Simulation summary

HSE06@PBE predicts that a neutral Cl vacancy in LiCl in Immm (under -2% of biaxial strain in the (110) plane, 32-atom cell) has a calculated widest gap near the Fermi level of 4.543 eV, a calculated gap between filled and empty levels of 1.651 eV, a net spin moment of the cell of 1 μB and a largest spin moment on one atom of 0.016 μB. Experimentally, undoped LiCl (NaCl structure, Fm-3m) has a band gap of 9.5 eV (approximate value).
HSE06@PBE predicts that the V<sub>O</sub><sup>×</sup> defect (site 2 of 4) in monoclinic NbTaY<sub>2</sub>O<sub>8</sub> in #5 (24-atom cell) has a calculated widest gap near the Fermi level of 3.329 eV and a calculated gap between filled and empty levels of 1.969 eV.
HSE06@PBE gives the Mg<sub>Cd</sub><sup>×</sup> defect (site 3 of 4) in monoclinic Cd<sub>4</sub>MgSe<sub>5</sub> in #8 (30-atom cell) a calculated widest gap near the Fermi level of 1.634 eV and a calculated gap between filled and empty levels of 1.634 eV.
PBE predicts that the V<sub>As</sub><sup>×</sup> defect in monoclinic Cd<sub>2</sub>AsP<sub>3</sub> in #5 (24-atom cell) has a calculated widest gap near the Fermi level of 0.782 eV and a calculated gap between filled and empty levels of 0.000 eV.
HSE06 predicts that the Sb<sub>Sn</sub> defect (next to 2 S and 4 Se) in a sheet of Sn<sub>2</sub>GeSSe<sub>5</sub> (1 in 6) (remark: doubtful) has a calculated widest gap near the Fermi level of 0.567 eV and a net spin moment of the cell of 1 μB.
PBEsol+U predicts that the O<sub>i</sub><sup>×</sup> defect in monoclinic MnBa<sub>2</sub>O<sub>3</sub> in #15 (24-atom cell) (remark: not the ground state) has a calculated widest gap near the Fermi level of 0.717 eV and a calculated gap between filled and empty levels of 0.717 eV.
PBEsol predicts that rhombohedral ZnMg<sub>4</sub>O<sub>5</sub> in #166 has a calculated widest gap near the Fermi level of 3.372 eV and a calculated gap between filled and empty levels of 3.372 eV.
AM05 gives Pb6SSe3Te2 in P3m1 a calculated widest gap near the Fermi level of 0.476 eV and a calculated gap between filled and empty levels of 0.476 eV.
HSE06 gives a neutral Ca vacancy in Ca2PbO4 in Pbam (28-atom cell) a calculated widest gap near the Fermi level of 1.320 eV, a calculated gap between filled and empty levels of 0.628 eV, a net spin moment of the cell of 2 μB and a largest spin moment on one atom of 0.666 μB. Experiment gives undoped Ca2PbO4 (orthorhombic, Pbam) a band gap of 2.94 eV (powder).
r²SCAN predicts that Ge substituting for Sb (next to 4 Al) in GaAl3PSb2As in Pm (1 in 8) has a calculated widest gap near the Fermi level of 0.867 eV and a calculated gap between filled and empty levels of 0.000 eV.
HSE06@PBE predicts that fergusonite yttrium niobate in #15 has a calculated widest gap near the Fermi level of 5.569 eV and a calculated gap between filled and empty levels of 5.569 eV. In experiments on it, the band gap is 4.1 eV.
PBEsol gives orthorhombic Zn<sub>3</sub>MgO<sub>4</sub> in #38 a calculated widest gap near the Fermi level of 1.107 eV and a calculated gap between filled and empty levels of 1.107 eV. Experimentally, Mg0.25Zn0.75O (alloy, wurtzite, P63mc) has a band gap of 3.8 eV (film, 300 K, optical absorption).
HSE03 gives the V<sub>Ga</sub><sup>×</sup> defect in trigonal Al<sub>5</sub>GaAs<sub>6</sub> in #156 (48-atom cell) (remark: doubtful: the moment doesn't fit the electron count, so bands are partly filled on this k-mesh) a calculated widest gap near the Fermi level of 1.132 eV, a calculated gap between filled and empty levels of 0.000 eV, a net spin moment of the cell of 1.5 μB and a largest spin moment on one atom of 0.289 μB.
RPBE+D3 gives the Li<sub>i</sub><sup>×</sup> defect in trigonal selenium in #152 (27-atom cell) a calculated widest gap near the Fermi level of 0.397 eV and a calculated gap between filled and empty levels of 0.000 eV. When undoped Se (P3121) is measured, the band gap is 1.8 eV (0 K).
PBE+D3(BJ) predicts that trigonal Ge<sub>3</sub>Si<sub>3</sub>N<sub>8</sub> in #159 has a calculated widest gap near the Fermi level of 3.393 eV and a calculated gap between filled and empty levels of 3.393 eV.
HSE06@PBE gives a free-standing 2D crystal of Bi<sub>2</sub>Sb<sub>2</sub>S<sub>3</sub>Te<sub>3</sub> a calculated widest gap near the Fermi level of 1.201 eV and a calculated gap between filled and empty levels of 1.201 eV.
LDA predicts that the V<sub>O</sub><sup>×</sup> defect in rutile germanium dioxide (24-atom cell) has a calculated widest gap near the Fermi level of 1.327 eV and a calculated gap between filled and empty levels of 1.327 eV. When undoped GeO2 (rutile, P42/mnm) is measured, the band gap is 4.68 eV.
PBEsol predicts that orthorhombic BiNa<sub>3</sub>O<sub>4</sub> in #65 (under -0.8% of biaxial strain in the (001) plane (on the ordered crystal's own axes)) has a calculated widest gap near the Fermi level of 1.455 eV and a calculated gap between filled and empty levels of 0.759 eV. Experiment gives unstrained BiNa3O4 (monoclinic, P2/c) a band gap of 2.61 eV (powder).
HSE06@PBE predicts that the Sn<sub>As</sub> defect (8-fold site) in orthorhombic RbCsSiAs<sub>2</sub> in #46 (1 in 12) has a calculated widest gap near the Fermi level of 0.788 eV, a calculated gap between filled and empty levels of 0.706 eV, a net spin moment of the cell of 1 μB and a largest spin moment on one atom of 0.162 μB.
r²SCAN predicts that B incorporated on the Zn sublattice (site 3 of 5) in 15R-zinc(II) sulfide (20% B) (remark: doubtful: the moment doesn't fit the electron count, so bands are partly filled on this k-mesh) has a calculated widest gap near the Fermi level of 0.507 eV and a calculated gap between filled and empty levels of 0.000 eV. When undoped ZnS (zinc blende, F-43m) is measured, the band gap is 3.7 eV.
B3LYP gives rhombohedral CrNaSe<sub>2</sub> in #166 a calculated widest gap near the Fermi level of 1.986 eV, a calculated gap between filled and empty levels of 1.986 eV and a largest spin moment on one atom of 2.939 μB. In the lab, it shows an ordered moment of 2.36 μB (for Cr, powder neutron diffraction).
LDA predicts that the S<sub>N</sub> defect (site 5 of 8) in monoclinic Si<sub>5</sub>GeN<sub>8</sub> in #9 (1 in 16) has a calculated widest gap near the Fermi level of 3.189 eV and a calculated gap between filled and empty levels of 0.000 eV.
PBEsol gives InGaO3 in R-3 a calculated widest gap near the Fermi level of 1.668 eV and a calculated gap between filled and empty levels of 1.668 eV. As measured, InGaO3 (β-Ga2O3 type, C2/m) has a band gap of 3.3 eV (approximate).
PBE predicts that the F<sub>i</sub><sup>×</sup> defect in cubic germanium nitride in #220 (28-atom cell) has a calculated widest gap near the Fermi level of 1.372 eV and a calculated gap between filled and empty levels of 0.000 eV.